Simulation summary

When a neutral Se-on-S antisite defect (Se_S) (site 1 of 3) in Zn6S5Se (space group C2) (36 atoms per supercell, pure elements as reference) is calculated with hybrid DFT (HSE06), the energy of formation is 0.2 eV. When a film with its surfaces parallel to the (100) planes of CrB (t ≈ 9 Å, outermost Cr atoms replaced with Mo) is calculated with DFT (r2SCAN), the vacuum work function is 4.6 eV. We ran MACE-MPA-0 (machine-learned potential) on a neutral Li-on-Th antisite in Li2ThTl2S4 (space group C2/m) (36-atom cell, from the pure elements) and found that its energy of formation is 6.2 eV. When chalcopyrite MgSiP2 is calculated with PBEsol+D3(BJ), the V/N is 20 A^3/atom. In experiments on it, the volume is 20.65 Å³/atom (diffraction). We ran HISS on Au2BrI (space group P42cm) and found that its calculated minimum vertical band gap is 2.819 eV and its reciprocal of the direction-averaged inverse hole effective mass is 0.527 mₑ. We ran rev-vdW-DF2 on Pt3In8Ga(1 1 1) (space group Pm-3m) (11.1 Å thin film) (remark: doubtful: it includes the strain energy of another functional's geometry) and found that its surface energy γ is 0.8 J/m2. When CsAlSe2(1 1 0) (space group Ama2) (8.3 Å thin film) is calculated with r2SCAN+D4, the electron affinity (EA) is 2.4 eV. When a neutral H interstitial in CuGa5O8 (space group F-43m) (28-atom cell) is calculated with DFT-PBEsol, the electronic density of states near the Fermi level (within about 0.4 eV) is 0.058 states/eV per atom, the total magnetization of the cell is 0.000 μB and the max. atomic spin moment m_s is 0.000 μB. When a Zn atom occupying a Ga lattice site (Zn_Ga) (next to 1 N) in Ga2Al6N7P (space group P3m1) (x_Zn = 25%) is calculated with DFT-PBEsol, the electronic density of states near the Fermi level (within about 0.4 eV) is 0.064 states/eV per atom. When KPbF2Br(1 0 0) (space group Cmcm) (8.9 Å thin film) is calculated with DFT-PBEsol, the VBM depth below vacuum is 6.2 eV. We ran MACE-MPA-0 (machine-learned potential) on BaSc2HfO6 (space group Pmc21) and found that its G_Hill is 60.85 GPa, its VRH Young's modulus is 160.3 GPa and its Poisson's ratio (Voigt–Reuss–Hill average) is 0.318. We ran DFT (r2SCAN) on a P atom occupying an In lattice site (P_In) in InN (substituted fraction x = 1/24) and found that its substitution energy E_sub is 0.2 eV. When the neutral Ni self-interstitial (Ni_i) in Hf6NiSe2 (space group P31m) (simulation box of 27 atoms) is calculated with DFT (r2SCAN), the maximum host-atom displacement is 0.407 angstrom. When Ga3Al3PAs5 (space group Pmm2) is calculated with DFT (r2SCAN), the lattice parameter along the a axis is 3.988 angstrom, the cell length b is 11.97 angstrom and the unit-cell edge length c is 5.628 angstrom. We ran DFT (r2SCAN) on NbRu2Fe (space group Fm-3m) and found that its lattice parameter along the a axis is 6.153 angstrom. When a Mn atom occupying a Cu lattice site (Mn_Cu) in α-CuI2O6 (substituted fraction x = 1/4) is calculated with DFT-PBEsol, the total magnetization of the cell is 6 μB and the max. atomic spin moment m_s is 3.246 μB.